kalsilite (KAlSiO4) (space group P63) / r2SCAN / volume 14.4 Å³/atom; vs experiment: volume = 14.35 Å³/atom (diffraction)
YAgS2 (space group P3m1) / r2SCAN / volume 23.4 Å³/atom
trigonal Sc2WO6 (space group P321) / r2SCAN / volume 11.7 Å³/atom
tetragonal Sr3TiO5 (space group I4/mcm) / r2SCAN / volume 15.1 Å³/atom
3R-zirconium dichloride / r2SCAN+rVV10 / volume 21.4 Å³/atom; vs experiment: volume = 21.33 Å³/atom (diffraction)
Sr3FeMoO7 (space group I4mm) / r2SCAN+U / volume 13.5 Å³/atom
tetragonal HfCuSiAs (space group P4/nmm) / r2SCAN / volume 15.9 Å³/atom
RbBSe3 (space group P21/c) / r2SCAN+rVV10 / volume 26.4 Å³/atom; vs experiment: volume = 26.77 Å³/atom (diffraction)
CuAlGeS4 (space group I-4) / r2SCAN / volume 20.4 Å³/atom
trigonal NiInGaF6 (space group P312) / r2SCAN+U / volume 15.7 Å³/atom
monoclinic Y2NiCoO6 (space group P21/c) / r2SCAN+U / volume 10.7 Å³/atom
monoclinic MgMnF4 (space group P21/c) / r2SCAN+U / volume 12.0 Å³/atom